First-principles data

Within DFT (r2SCAN), MgSc2HfO6 (No. 146) is found to have a lattice constant a of 5.311 Å, a lattice constant c of 14.21 Å, a density of 5.579 g/cm³ and a mean distance to the nearest neighbour of 2.048 Å.
Na3Mn2BiO6 (No. 12) (15 GPa) was studied in hybrid DFT (HSE06), where its lattice constant a equals 5.545 Å, its lattice constant b equals 9.099 Å, its lattice constant c equals 5.542 Å, its density equals 6.176 g/cm³, its mean distance to the nearest neighbour equals 2.018 Å and its shortest distance from Na to its first shell of neighbours equals 2.159 Å.
In4AlN5 (Cm) (-1% biaxial strain in the (001) plane) was studied in DFT (r2SCAN), where its lattice constant a equals 11.31 Å, its lattice constant b equals 3.397 Å, its lattice constant c equals 8.468 Å, its density equals 6.460 g/cm³, its mean distance to the nearest neighbour equals 2.047 Å and its shortest distance from In to its first shell of neighbours equals 2.140 Å.
La2NiCuGe2 (P-6m2) was studied in DFT (PBEsol), where its lattice constant a equals 4.161 Å, its lattice constant c equals 8.392 Å, its density equals 7.197 g/cm³, its mean distance to the nearest neighbour equals 2.649 Å, its shortest distance from Ge to its first shell of neighbours equals 2.402 Å and its longest distance from Ge to its first shell of neighbours equals 2.402 Å.
Cu2ZnGeS2Te2 (No. 5) (biaxially strained by +1.2% in the (001) plane) was studied in hybrid DFT (HSE06), where its lattice constant a equals 12.77 Å, its lattice constant b equals 5.740 Å, its lattice constant c equals 5.608 Å, its density equals 5.244 g/cm³, its mean distance to the nearest neighbour equals 2.390 Å and its shortest distance from Cu to its first shell of neighbours equals 2.337 Å.
Within DFT (r2SCAN), Sr6IrO (No. 162) (under uniaxial strain of -0.8% in the [0001] direction) is found to have a lattice constant a of 7.239 Å, a lattice constant c of 7.060 Å, a density of 3.804 g/cm³, a mean distance to the nearest neighbour of 2.702 Å, a shortest distance from Ir to its first shell of neighbours of 2.859 Å and a longest distance from Ir to its first shell of neighbours of 2.859 Å.
C6H11NO5 (No. 1) (2 GPa) was studied in HSE06+D3, where its lattice constant a equals 5.290 Å, its lattice constant b equals 5.668 Å, its lattice constant c equals 6.301 Å, its density equals 1.727 g/cm³, its mean distance to the nearest neighbour equals 1.077 Å and its shortest distance from N to its first shell of neighbours equals 1.038 Å.
Within HSE06+D3, AlBrI2 (No. 2) (2 GPa) is found to have a lattice constant a of 6.771 Å, a lattice constant b of 7.135 Å, a lattice constant c of 7.535 Å, a density of 4.354 g/cm³, a mean distance to the nearest neighbour of 2.387 Å and a shortest distance from Br to its first shell of neighbours of 2.247 Å.
Within DFT (r2SCAN), Co3Al2 (No. 166) (under uniaxial strain of -1.6% in the [0001] direction) is found to have a lattice constant a of 4.950 Å, a lattice constant c of 17.88 Å, a density of 6.058 g/cm³, a mean distance to the nearest neighbour of 2.443 Å, a shortest distance from Al to its first shell of neighbours of 2.433 Å and a longest distance from Al to its first shell of neighbours of 2.593 Å.
When CeAu2Si2 (I4/mmm) is measured, a = 4.301, c = 10.212 Å (diffraction). Within DFT (PBEsol), CeAu2Si2 (I4/mmm) is found to have a lattice constant a of 4.262 Å, a lattice constant c of 10.14 Å, a density of 10.64 g/cm³ and a mean distance to the nearest neighbour of 2.584 Å.
Experiment gives H4MnO2Cl2 (C2/m) a = 7.406, b = 8.803, c = 3.688 Å (298 K, X-ray powder diffraction, on the paper's own axes) and a density of 2.272 g/cm³ (pycnometry). H4MnO2Cl2 (No. 12) was studied in DFT (r2SCAN) (remark: not the ground state), where its lattice constant a equals 7.341 Å, its lattice constant b equals 8.651 Å, its lattice constant c equals 3.685 Å, its density equals 2.324 g/cm³, its mean distance to the nearest neighbour equals 1.378 Å and its β of the conventional cell equals 98.83 °.
In experiments on C5H3ClN2O2 (P1), a = 3.76, b = 5.864, c = 7.019 Å (single crystal, 100 K, single-crystal X-ray diffraction, on the paper's own axes). C5H3ClN2O2 (No. 1) (8 GPa) was studied in r²SCAN+D3(BJ), where its lattice constant a equals 3.270 Å, its lattice constant b equals 5.451 Å, its lattice constant c equals 6.620 Å, its density equals 2.299 g/cm³, its mean distance to the nearest neighbour equals 1.220 Å and its shortest distance from N to its first shell of neighbours equals 1.223 Å.
Within DFT (r2SCAN), IrCu4Al7 (No. 35) (16 GPa) is found to have a lattice constant a of 4.527 Å, a lattice constant b of 8.116 Å, a lattice constant c of 8.320 Å, a density of 6.902 g/cm³, a mean distance to the nearest neighbour of 2.363 Å and a mean distance from the Ir site to its first shell of neighbours of 2.346 Å.
When C3H8ClNO4 (P21/c) is measured, a = 8.1, b = 8.269, c = 9.997 Å (single crystal, 293 K, single-crystal X-ray diffraction, on the paper's own axes). Within HSE06+D3, C3H8ClNO4 (P21/c) (at 2 GPa) is found to have a lattice constant a of 7.910 Å, a lattice constant b of 7.678 Å, a lattice constant c of 9.417 Å, a density of 1.860 g/cm³, a mean distance to the nearest neighbour of 1.168 Å and a shortest distance from N to its first shell of neighbours of 1.023 Å.
CoPd7Pt (No. 44) (FM ordering) was studied in DFT (PBEsol), where its lattice constant a equals 3.831 Å, its lattice constant b equals 8.171 Å, its lattice constant c equals 8.178 Å, its density equals 12.96 g/cm³ and its mean distance to the nearest neighbour equals 2.676 Å.
Within rVV10, NbCoSe2 (No. 115) is found to have a lattice constant a of 3.781 Å, a lattice constant c of 6.041 Å, a density of 5.957 g/cm³, a mean distance to the nearest neighbour of 2.548 Å, a shortest distance from Se to its first shell of neighbours of 2.548 Å and a longest distance from Se to its first shell of neighbours of 2.548 Å.
As measured, unstrained WCo3 (DO19, P63/mmc) has a = 5.12, c = 4.12 Å. D019 WCo3 (biaxially strained by -1.2% in the (0001) plane) was studied in DFT (PBEsol), where its lattice constant a equals 4.986 Å, its lattice constant c equals 4.073 Å, its density equals 13.66 g/cm³, its mean distance to the nearest neighbour equals 2.438 Å, its shortest distance from Co to its first shell of neighbours equals 2.420 Å and its longest distance from Co to its first shell of neighbours equals 2.566 Å.
PtNiF2 (R-3m) was studied in r²SCAN+rVV10, where its lattice constant a equals 2.748 Å, its lattice constant c equals 25.83 Å, its density equals 8.601 g/cm³, its mean distance to the nearest neighbour equals 2.158 Å, its shortest distance from F to its first shell of neighbours equals 1.961 Å and its longest distance from F to its first shell of neighbours equals 1.961 Å.
Ti2NbCu6Al3 (No. 123) (biaxially strained by -1% in the (001) plane) was studied in DFT (PBEsol), where its lattice constant a equals 2.813 Å, its lattice constant c equals 20.24 Å, its density equals 6.751 g/cm³, its mean distance to the nearest neighbour equals 2.565 Å, its shortest distance from Ti to its first shell of neighbours equals 2.670 Å and its longest distance from Ti to its first shell of neighbours equals 2.813 Å.
Within DFT (r2SCAN), Sc4Pt3Zn (P4/mmm) (+0.8% biaxial strain in the (001) plane) is found to have a lattice constant a of 3.362 Å, a lattice constant c of 12.77 Å, a density of 9.555 g/cm³, a mean distance to the nearest neighbour of 2.854 Å, a shortest distance from Sc to its first shell of neighbours of 2.845 Å and a longest distance from Sc to its first shell of neighbours of 3.362 Å.
YSc6InN8 (No. 12) (biaxially strained by +2% in the (001) plane) was studied in DFT (r2SCAN), where its lattice constant a equals 10.46 Å, its lattice constant b equals 4.689 Å, its lattice constant c equals 9.069 Å, its density equals 4.898 g/cm³, its mean distance to the nearest neighbour equals 2.247 Å and its shortest distance from In to its first shell of neighbours equals 2.233 Å.
In experiments on Cu2CdSnSe4 (tetragonal, I-42m), the density is 5.75 g/cm³. Within DFT (r2SCAN), Cu2CdSnSe4 (No. 42) is found to have a lattice constant a of 8.280 Å, a lattice constant b of 8.285 Å, a lattice constant c of 11.47 Å, a density of 5.691 g/cm³ and a mean distance to the nearest neighbour of 2.472 Å.
Ba2Pb4HfO8 (No. 139) was studied in hybrid DFT (HSE06), where its lattice constant a equals 7.349 Å, its lattice constant c equals 10.46 Å, its density equals 8.289 g/cm³, its mean distance to the nearest neighbour equals 2.375 Å, its shortest distance from O to its first shell of neighbours equals 2.104 Å and its longest distance from O to its first shell of neighbours equals 2.615 Å.
Within r²SCAN+D3(BJ), HfPt2Se4Te2 (No. 8) (biaxially strained by -2% in the (001) plane) is found to have a lattice constant a of 18.71 Å, a lattice constant b of 3.728 Å, a lattice constant c of 6.187 Å, a density of 8.772 g/cm³, a mean distance to the nearest neighbour of 2.567 Å and a shortest distance from Te to its first shell of neighbours of 2.614 Å.
Ca2ZnNSb (P21/m) (-1% biaxial strain in the (100) plane) was studied in hybrid DFT (HSE06), where its lattice constant a equals 6.986 Å, its lattice constant b equals 3.985 Å, its lattice constant c equals 8.207 Å, its density equals 4.291 g/cm³, its mean distance to the nearest neighbour equals 2.248 Å and its shortest distance from Sb to its first shell of neighbours equals 2.568 Å.
Within DFT (r2SCAN), BaFeSbO6 (P312) (spins alternating (0001) planes) is found to have a lattice constant a of 5.133 Å, a lattice constant c of 5.772 Å, a density of 5.181 g/cm³ and a mean distance to the nearest neighbour of 1.969 Å.
Sn2Ge5Te7 (R-3m) (+1% uniaxial strain along [0001]) was studied in DFT (r2SCAN), where its lattice constant a equals 4.287 Å, its lattice constant c equals 74.70 Å, its density equals 6.259 g/cm³, its mean distance to the nearest neighbour equals 3.027 Å, its shortest distance from Ge to its first shell of neighbours equals 3.001 Å and its longest distance from Ge to its first shell of neighbours equals 3.010 Å.
Within DFT (r2SCAN), MgNi2Te3 (No. 182) (biaxially strained by +0.8% in the (0001) plane) is found to have a lattice constant a of 7.158 Å, a lattice constant c of 5.687 Å, a density of 6.902 g/cm³, a mean distance to the nearest neighbour of 2.736 Å, a shortest distance from Te to its first shell of neighbours of 2.692 Å and a longest distance from Te to its first shell of neighbours of 2.822 Å.
CoAu2CuSn2 (No. 12) was studied in DFT (PBEsol), where its lattice constant a equals 5.678 Å, its lattice constant b equals 12.78 Å, its lattice constant c equals 3.862 Å, its density equals 12.13 g/cm³, its mean distance to the nearest neighbour equals 2.655 Å and its β of the conventional cell equals 132.6 °.
Rb3ReO4 (No. 44) was studied in DFT (PBEsol), where its lattice constant a equals 6.391 Å, its lattice constant b equals 9.108 Å, its lattice constant c equals 5.980 Å, its density equals 4.833 g/cm³ and its mean distance to the nearest neighbour equals 2.155 Å.
Ba2CuO3 (Immm) (-1.6% biaxial strain in the (001) plane) was studied in DFT (r2SCAN), where its lattice constant a equals 3.736 Å, its lattice constant b equals 4.051 Å, its lattice constant c equals 13.24 Å, its density equals 6.403 g/cm³, its mean distance to the nearest neighbour equals 2.200 Å and its shortest distance from Cu to its first shell of neighbours equals 1.937 Å.
AgCuCoSn (No. 47) was studied in DFT (r2SCAN), where its lattice constant a equals 3.504 Å, its lattice constant b equals 3.960 Å, its lattice constant c equals 4.253 Å, its density equals 9.820 g/cm³, its mean distance to the nearest neighbour equals 2.644 Å and its shortest distance from Cu to its first shell of neighbours equals 2.644 Å.